First-principles data

* Ba4NpSe6 (R-3c): r²SCAN+rVV10 mean Bader charge (Ba) 1.46 e, mean Bader charge (Np) 1.84 e, mean Bader charge (Se) -1.28 e
* Hf2Rh3In (P4/mmm): r2SCAN mean Bader basin volume (Hf) 12.8 Å³, mean Bader basin volume (Rh) 20.1 Å³, mean Bader basin volume (In) 16.4 Å³
* CsZnMnF6 (Imma): r²SCAN+U electron mass (along c) 3.2 m_e, electron mass (along a) 9.6 m_e
* CsMgNiCl6 (C2): r²SCAN+U+rVV10 shifted to the HSE06 gap theoretical onset above band gap 0.01 eV, onset of direct absorption at 10 per μm 1.77 eV, efficiency of an ideal solar cell 0.5 μm thick by direct absorption 29.5 %
* Zr3Ni12Al (P4/mmm): r2SCAN mean Bader charge (Zr) 1.57 e, mean Bader charge (Ni) -0.56 e, mean Bader charge (Al) 1.95 e
* Pd3Bi2Se (C2/c): r2SCAN interband ε2 (0.5 eV) 95, interband ε2 (0.75 eV) 80, interband ε2 (1 eV) 59, interband ε2 (1.25 eV) 49, interband ε2 (1.5 eV) 36, interband ε2 (2 eV) 24
* CaY2 (I4/mmm): r2SCAN interband ε2 (0.5 eV) 49, interband ε2 (0.75 eV) 31, interband ε2 (1 eV) 31, interband ε2 (1.25 eV) 32, interband ε2 (1.5 eV) 22, interband ε2 (2 eV) 15
* hexagonal tantalum disilicide: r2SCAN states at the Fermi level per eV per atom of its element (Ta 5d) 0.65, states at the Fermi level per eV per atom of its element (Si 3p) 0.11
* C6H24F2N12O10P2 (P1): r²SCAN+rVV10 volume 8.8 Å³ per atom; vs expt.: volume = 9.43 Å³/atom (297 K, diffraction)
* Na2CeCuCl8 (P-1): r²SCAN+rVV10 nearest neighbours (Cu–Cl) 2.25 Å, nearest neighbours (Ce–Cl) 2.59 Å, nearest neighbours (Na–Cl) 2.72 Å
* BaCaVF6 (P-31c): r²SCAN+U gap slope with pressure 22.7 meV/GPa, theoretical gap slope with log volume -1.29 eV, theoretical least direct gap slope with log volume -1.26 eV, log moment slope with log volume 0.01, hydrostatic bulk modulus 56.6 GPa
* triclinic lithium titanium oxyphosphate: HSE06 theoretical band gap 4.99 eV
* Ca2AuSn3 (Fmmm): r2SCAN nearest neighbours (Au–Sn) 2.63 Å, nearest neighbours (Ca–Sn) 3.47 Å
* Ir5Ga6 (Immm): r2SCAN states at the Fermi level 0.30 per eV per atom
* rubidium indium selenide (RbInSe2) (C2/c): r²SCAN+rVV10 electrons per atom (filled shells, Rb 4p) 6.0, band centre from the valence band top (filled shells, Rb 4p) -10.27 eV, electrons per atom (filled shells, In 5s) 1.0, band centre from the valence band top (filled shells, In 5s) -5.48 eV, electrons per atom (filled shells, In 5p) 1.6, electrons per atom (filled shells, Se 4p) 4.8
* HfNbSi (Pnma): r2SCAN resistivity times mean free path along worst axis 23.8 ×10⁻¹⁶ Ω m²